DFT results

CsO6Se2 (space group Fd-3m) by MACE-MPA-0 (machine-learned potential) (remark: without LO-TO splitting) → highest optical phonon frequency at Γ 481 cm^-1
ordered In0.6Ga0.2Al0.2N (space group R3m) by PET-OMat-S (machine-learned potential) → volume per atom 14.1 A^3/atom
NiCu4 (space group C2/m) by GGA-PBE → calculated E_gap 0.00 eV; vs observed: Cu0.8Ni0.2 (alloy): band gap = 0 eV (metallic, no gap)
Co5Fe2 (space group I4/mmm) by DFT-LDA (remark: doubtful) → volume per atom 9.7 A^3/atom
NdMn2Fe2Zn2 (space group Pmn21) by GGA-PBE → formation energy 0.08 eV per atom
ClCs2I5Sn (space group I4mm) by GGA-PBE → volume per atom 46.9 A^3/atom
KSrVO4 (space group Pnma), -1.5% biaxial strain in the (100) plane by rSCAN → hole effective mass (harmonic mean over directions) 2.181 m_e
K2AgCoF6 (space group Fm-3m) by GGA-PBE (remark: doubtful: the average over energy may be far from the value at the Fermi level itself, and can even change the other way) → density of states N(E) averaged over approximately EF ± 0.2 eV 0.986 states/eV per atom
ordered Cd0.25Zn0.75S0.25Se0.75 (space group R3m) by revTPSS (remark: doubtful: it includes the strain energy of another functional's geometry) → formation energy -0.61 eV per atom
CoNiSi2Ti (space group I-4m2) by GGA-PBEsol → density of states N(E) averaged over approximately EF ± 0.2 eV 0.766 states/eV per atom
AsBiGaIn (space group Pmm2), -2.4% biaxial strain in the (100) plane by PET-MAD-S 1.6 (machine-learned potential) → strain energy Es 9.914 meV per atom, average in-plane stress (tensile positive) -2.196 GPa
ordered In0.5Sc0.5N (space group R3m) by MS2 → CBM effective mass 0.18 m_e
2H-GaSb, at 2 GPa by HSE → calculated smallest direct gap 0.841 eV; vs observed: GaSb (P63mc): band gap = 0.84 eV (nanostructure, monochromated valence EELS onset)
N4Sn3 (space group P31c), -1.2% uniaxial strain along [1-100] by GGA-PBEsol → ⟨ε⊥⟩ 0.400 %
zinc-blende CdTe (space group F-43m), -1.2% biaxial strain in the (001) plane by PET-OMAD-S (machine-learned potential) → volume per atom 34.0 A^3/atom; vs observed: unstrained CdTe (F-43m): volume = 34.01 Å³/atom (diffraction)
Ga2NP (space group P3m1) by DFT-LDA → volume per atom 15.2 A^3/atom
As2In4NSb (space group Pm) by LAK (remark: doubtful: it includes the strain energy of another functional's geometry) → formation energy -0.19 eV per atom
MnRu3B2C2 (space group P-6m2) by GGA-PBE → calculated E_gap 0.00 eV
AuGaSe2 (space group P3m1) by MACE-MPA-0 (machine-learned potential) → isotropic shear modulus μ (Hill approximation) 7.49 GPa, Young's modulus (Voigt–Reuss–Hill average) 21.30 GPa, elastic stiffness c11 50.17 GPa, elastic stiffness c12 37.29 GPa, elastic stiffness c13 43.65 GPa, elastic stiffness c33 84.47 GPa
zinc-blende VN (space group F-43m) by r²SCAN (remark: not the ground state) → net magnetic moment μ 0.62 Bohr magnetons per atom
Co6MnPt (space group P4/mmm) by GGA-PBEsol (remark: doubtful) → volume per atom 11.0 A^3/atom
ordered Mg0.5Zn0.5O (space group P-4m2), +1.2% biaxial strain in the (100) plane by HSE06@PBE → calculated smallest direct gap 3.488 eV; vs observed: Mg0.5Zn0.5O (alloy, P63mc): band gap = 4.5 eV (film)
Zn2SSe (space group P-4m2), +1.5% biaxial strain in the (110) plane by PBE+D3(BJ) → CBM effective mass 0.13 m_e
OSZr (space group F-43m) by GW (G0W0@PBE) → calculated smallest direct gap 2.078 eV